Computed values

- Hg3AsS4Cl in P63mc, #186: DFT-r2SCAN average volume per atom 25.1 A^3/atom
- Ni2TaAl in Fm-3m: DFT-PBE formation energy -0.47 eV per atom
- beta-GeS2, r2SCAN+rVV10 optimized structure: DD-RSH-CAM with spin-orbit coupling calculated smallest valence-to-conduction band separation at the same k-point 4.38 eV
- chalcopyrite CuAlTe2: HSE06+D3 calculated Eg 2.26 eV; vs measured: band gap = 2.06 eV
- SrGe2 in P-3m1, #164: r²SCAN+rVV10 calculated Eg 0.00 eV
- KH3Se2O6 in Pbcn, #60: optB88-vdW formation energy -1.13 eV per atom; vs measured: formation enthalpy = -1329.1 kJ/mol (polycrystal, 298.15 K, solution calorimetry)
- Hg2SO4 in P2/c: DFT-PBE a-axis lattice constant 6.295 Å, b lattice parameter 4.713 Å, unit-cell parameter c 8.743 Å, lattice parameter β 92.36 °; vs measured: a = 6.28, b = 4.427, c = 8.367 Å (X-ray diffraction, on the paper's own axes)
- Sc5Ga3 in P63/mcm, #193: PET-OMat (a learned potential that was trained on PBE), at its own relaxed structure and not DFT's formation energy -0.53 eV per atom; vs measured: formation enthalpy = -475 kJ/mol, or -0.616 eV per atom (give or take 0.021, by high-temperature direct synthesis calorimetry)